compound & space group & case & measured & method & remark & result \\
\hline
monoclinic Ta$_{2}$NbAl$_{9}$(100) surface & C2/m, No. 12 & 20.4 Å thick & - & LDA & - & mean nearest-neighbor separation 2.663 Å; distance between the top and bottom atomic planes of the slab 18.63 Å; min. internuclear distance 2.591 Å \\
monoclinic SiGeN$_{2}$O & Cc, No. 9 & - & - & MACE-MPA-0+D3(BJ) (machine-learned potential) & - & ΔE$_{mix}$ vs. Cmc21 Ge$_{2}$N$_{2}$O and Cmc21 Si$_{2}$N$_{2}$O 2.239 meV/atom \\
orthorhombic YSc$_{2}$InN$_{4}$ & Pmmm, No. 47 & S$_{N}$ (next to 2 In, 2 Sc and 2 Y), 1/16 substitution & - & PBEsol & - & substitution energy 1.14 eV \\
cubic strontium dichloride(110) surface & - & 7.3 Å thick & - & r2SCAN & - & conduction band minimum below the vacuum level 1.16 eV \\
rhombohedral Hf$_{5}$CN$_{4}$ & R$\bar{3}$m, No. 166 & neutral V$_{N}$ (site 1 of 2), 30 atoms/cell & - & r2SCAN & - & mean radial shift ⟨Δr⟩ of the defect's first neighbours (negative if inward) 0.044 Å; maximum displacement of a host atom from its unrelaxed position 0.073 Å \\
FeAs2 & Pnnm & - & a = 5.3, b = 5.984, c = 2.882 Å (diffraction, on the paper's own axes) & PBE & - & lattice parameter a 5.315 Å; lattice parameter b 6.002 Å; unit-cell edge length c 2.891 Å \\
GeSe & Pnma & neutral Ge vacancy, under +2% of biaxial strain in the (100) plane, 32-atom cell & - & LDA & - & maximum spin magnetic moment on a single atom 0.000 Bohr magnetons \\
orthorhombic LiInSnO$_{4}$ & Pmc2$_{1}$, No. 26 & neutral V$_{In}$, 28-site supercell, all Δμ = 0 relative to the elemental phases & - & PBE & - & formation enthalpy 8.37 eV \\
SnGe2SeTe2 & P3m1 & - & - & PW91 & doubtful: the k-points may have missed a band edge, or a crossing of bands & calculated widest DOS gap near the Fermi level E$_{F}$ 0.537 eV; calculated gap between the highest occupied and lowest unoccupied levels 0.537 eV \\
InGaSSe & P3m1 & neutral Se vacancy (next to 3 Ga), 32-atom cell & - & PBE+D3(BJ) & - & mean radial shift ⟨Δr⟩ of the defect's first neighbours (negative if inward) -0.134 Å; maximum displacement of a host atom from its unrelaxed position 0.369 Å \\
rock-salt columbium carbide & Fm$\bar{3}$m, No. 225 & N$_{C}$, doped with 12.5% nitrogen & - & PBE & - & density of electronic states g(E) within roughly 0.4 eV on either side of the Fermi level 0.339 states/eV per atom \\
cubic La$_{4}$BiSb$_{3}$ & Pm$\bar{3}$m, No. 221 & neutral V$_{La}$ (next to 2 Bi and 4 Sb), 32-site supercell, all Δμ = 0 relative to the elemental phases & - & r2SCAN & - & formation enthalpy 5.85 eV \\
3R-moly disulfide & R3m, No. 160 & freestanding sheet, 2L & - & rVV10 & - & mean nearest-neighbor separation 2.435 Å; thickness between the outermost atoms 9.342 Å; average interlayer spacing 6.188 Å \\
monoclinic ordered Hf$_{0.5}$Ti$_{0.5}$O$_{2}$(010) surface & P2$_{1}$/m, No. 11 & 5.5 Å thick & - & PBEsol & - & conduction band minimum below the vacuum level 3.80 eV \\
rhombohedral MgZrN$_{2}$(10$\bar{1}$0) surface & R$\bar{3}$m, No. 166 & 5.6 Å thick & - & PET-OMAD-S (machine-learned potential) & - & surface energy per unit area 3.02 J m⁻² \\
rhombohedral ordered Zr$_{0.5}$Ti$_{0.5}$N & R$\bar{3}$m, No. 166 & neutral O$_{i}$, 28-site supercell, all Δμ = 0 relative to the elemental phases & - & PBE & - & formation enthalpy 0.64 eV \\